{"compound": "V7Ru5", "space_group": "Cmmm, No. 65", "method": "HISS", "calculated energy band gap [eV]": 0.00}
{"compound": "MoCo2(10-10) surface", "space_group": "P63/mmc, No. 194", "system": "t_film = 12.0 Å", "method": "MS1", "calculated energy band gap [eV]": 0.00}
{"compound": "Pb2GeSe4", "space_group": "Ama2, No. 40", "method": "DFT-HSE06", "calculated energy band gap [eV]": 1.91, "observed": "Pb2GeSe4 (I-43d): band gap 1.42 eV (optical)"}
{"compound": "CaAlSi(110) surface", "space_group": "I41md, No. 109", "system": "t_film = 13.4 Å", "method": "DFT-HSE06", "calculated energy band gap [eV]": 0.00, "observed": "bulk CaAlSi (P-6m2): band gap 0 eV (a metal, no gap)"}
{"compound": "Mg3La4Sc(110) surface", "space_group": "P4/mmm, No. 123", "system": "t_film = 13.7 Å", "method": "HSE12s", "calculated energy band gap [eV]": 0.00}
{"compound": "NaLiMnI3Br", "space_group": "P1, No. 1", "method": "DFT-HSE06", "calculated energy band gap [eV]": 4.52}
{"compound": "2H-WTe2", "space_group": "P63/mmc", "system": "sheet, 1 layer", "method": "DFT-r2SCAN", "calculated energy band gap [eV]": 1.16, "observed": "WTe2 (1T' monolayer, Pmn21): band gap 0.06 eV (monolayer, film, ARPES)"}
{"compound": "FeCoPt(11-20) surface", "space_group": "P-6m2, No. 187", "system": "t_film = 6.1 Å", "method": "PBEsol+DMFT", "calculated energy band gap [eV]": 0.00}
{"compound": "Zr2Zn3(100) surface", "space_group": "Fdd2, No. 43", "system": "t_film = 9.3 Å", "method": "DFT-HSE06", "calculated energy band gap [eV]": 0.00}
{"compound": "Y2Zn6Ge3(10-10) surface", "space_group": "P-62m, No. 189", "system": "t_film = 6.5 Å", "method": "DFT-HSE06", "calculated energy band gap [eV]": 0.00}
{"compound": "MgZrIrIn", "space_group": "F-43m", "method": "SCAN+rVV10", "calculated energy band gap [eV]": 0.82}
{"compound": "PbTe2", "space_group": "Pnnm", "method": "HISS+SOC", "remark": "doubtful: the gap is so narrow that the bands may be crossed or inverted", "calculated energy band gap [eV]": 0.13}
{"compound": "CaGa2Al2(100) surface", "space_group": "P4/nmm, No. 129", "system": "t_film = 6.4 Å", "method": "DFT-HSE06", "calculated energy band gap [eV]": 0.00}
{"compound": "Pd2AuIn2", "space_group": "P4/mbm, No. 127", "method": "v2-sregTM", "calculated energy band gap [eV]": 0.00}
{"compound": "Sn2HgS3", "space_group": "I4/mmm, No. 139", "method": "DFT (LDA)", "calculated energy band gap [eV]": 0.00}
{"compound": "MgSnGe2O6", "space_group": "R3, No. 146", "method": "HISS", "calculated energy band gap [eV]": 4.76}
{"compound": "MgIn5O8", "space_group": "F-43m, No. 216", "method": "AM05", "calculated energy band gap [eV]": 0.00}
{"compound": "Y5Ir2(001) surface", "space_group": "C2/c, No. 15", "system": "t_film = 10.6 Å", "method": "DFT-HSE06", "calculated energy band gap [eV]": 0.00}
{"compound": "Ca4In2O", "space_group": "I41/amd", "system": "(001) surface, 20.5 Å film", "method": "HISS", "calculated energy band gap [eV]": 0.00}
{"compound": "CuSn2", "system": "slab model of the (001) surface, thickness ~12 Å, Sb replacing the outermost Sn atoms", "method": "HSE12", "calculated energy band gap [eV]": 0.00}
{"compound": "SrCa5Se6", "space_group": "C2/m", "system": "(010) surface, 6.3 Å film", "method": "DFT-HSE06", "calculated energy band gap [eV]": 1.87}
{"compound": "HfPd6Zn5", "space_group": "Cmmm, No. 65", "method": "DFT-PBEsol", "calculated energy band gap [eV]": 0.00}
{"compound": "TiRu2Ni3Al4", "system": "slab model of the (110) surface, thickness ~8 Å, Pt replacing the outermost Al atoms", "method": "DFT-PBEsol", "calculated energy band gap [eV]": 0.00}
{"compound": "Fe2NiTe2", "space_group": "Ibam, No. 72", "method": "rVV10", "calculated energy band gap [eV]": 0.00}